{"formula": "AlAsO4", "sg": "F-43m", "xc": "B3PW91", "calculated minimum direct band gap [eV]": 6.430}
{"formula": "Sr2Mn2OTe2F2", "sg": "I4/mmm", "case": "-1.5% strain along [110], no Poisson relaxation", "xc": "r2SCAN", "maximum spin magnetic moment on a single atom [μB]": 4.120, "total energy per atom referenced to zero strain [meV/atom]": 1.853, "uniaxial stress σ (positive in tension) [GPa]": -1.987}
{"formula": "In2LuAlSe6", "sg": "R3", "xc": "r2SCAN", "remark": "doubtful", "static εr": 21}
{"formula": "Ca2Rh3Ni", "sg": "R-3m", "xc": "r²SCAN+rVV10", "mean atomic volume [Å^3/atom]": 17}
{"formula": "alpha-elemental boron", "sg": "R-3m", "case": "-0.75% axial strain in the [11-20] direction", "measured": "unstrained B (R-3m): volume = 7.32 Å³/atom (diffraction)", "xc": "PBEsol", "mean atomic volume [Å^3/atom]": 7}
{"formula": "Y2Ag3Pt3P2", "sg": "Fmm2", "xc": "PET-MAD-S 1.6 (machine-learned potential)", "mean atomic volume [Å^3/atom]": 18}
{"formula": "BaPdCdGa", "sg": "R3m", "case": "-1% axial strain in the [0001] direction", "xc": "HSE06", "remark": "without LO-TO splitting", "highest-frequency Γ mode without LO–TO splitting [1/cm]": 159}
{"formula": "HfAu2Al", "sg": "Fm-3m", "xc": "r2SCAN", "formation energy [eV per atom]": -0.5}
{"formula": "Ti4RhPd", "sg": "P4/mmm", "xc": "HSE06", "electronic density of states near the Fermi level (within about 0.2 eV) [states/eV per atom]": 0.452}
{"formula": "Au3Zn2Al", "sg": "Cmmm", "xc": "PBEsol", "mean atomic volume [Å^3/atom]": 15}
{"formula": "calcium dioxide", "sg": "Immm", "case": "(100) biaxial strain, ε = -0.75%", "xc": "PET-OMat-S (machine-learned potential)", "isotropic average of the lattice thermal conductivity tensor at room temperature [W/m-K]": 11.04, "directionally averaged lattice thermal conductivity at room temperature without isotope scattering [W/m-K]": 11.15}
{"formula": "RbNa2AgO2", "sg": "Pnnm", "xc": "PBEsol", "electron band mass [m_0]": 0.81}
{"formula": "K2BeGeTe4", "sg": "I-4", "xc": "PBEsol", "static εr": 14}
{"formula": "Mg3BeSe4", "sg": "P-43m", "xc": "r2SCAN", "mean atomic volume [Å^3/atom]": 24}
{"formula": "TaVSi", "sg": "Imma", "xc": "PBEsol", "formation energy [eV per atom]": -0.5}
{"formula": "VNb2CN2", "sg": "I4/mmm", "case": "constrained to the TiNb2CN2 lattice", "xc": "r2SCAN", "electronic density of states near the Fermi level (within about 0.2 eV) [states/eV per atom]": 0.511}
{"formula": "TiRu2", "sg": "Fd-3m", "xc": "HISS+SOC", "remark": "without LO-TO splitting", "highest-frequency Γ mode without LO–TO splitting [1/cm]": 319}
{"formula": "MgCuZn2Se4", "sg": "I-42m", "case": "constrained to the MgAgZn2Se4 lattice", "xc": "r2SCAN", "remark": "without LO-TO splitting", "highest-frequency Γ mode without LO–TO splitting [1/cm]": 248}
{"formula": "lithium iodate", "sg": "P63", "case": "(0001) biaxial strain, ε = -0.8%", "measured": "unstrained LiIO3 (P63): refractive index = 1.86 (single crystal)", "xc": "HSE06+BSE", "lowest direct exciton binding energy [eV]": 1.060, "lowest optically allowed excitonic transition energy [eV]": 4.192, "refractive index at 589 nm including excitonic effects": 2.101}
{"formula": "TaPt", "sg": "Cmcm", "xc": "r2SCAN", "Poisson's ratio from the Hill-averaged bulk and shear moduli": 0.382, "polycrystalline longitudinal sound velocity [km s⁻¹]": 4.244, "transverse acoustic velocity vT in polycrystalline form [km s⁻¹]": 1.858, "Debye temperature from elastic constants [K]": 244.9}
{"formula": "SiC", "sg": "Imm2", "case": "+0.75% biaxial strain in the (010) plane", "measured": "unstrained SiC (cubic, F-43m): smallest direct gap = 6.0 eV (300 K)", "xc": "HLE17", "calculated minimum direct band gap [eV]": 2.608}
{"formula": "Cd2HgZn3Te6", "sg": "P3m1", "xc": "vdW-DF-C09", "mean atomic volume [Å^3/atom]": 31}
{"formula": "Al4P3As", "sg": "Amm2", "case": "constrained to the Ga4P3As lattice", "xc": "HSE06", "calculated VBM–CBM gap [eV]": 2.0}
{"formula": "Ba2SrCaS4", "sg": "P2/m", "case": "+2.25% strain along [100], no Poisson relaxation", "xc": "HSE06", "calculated VBM–CBM gap [eV]": 3.1}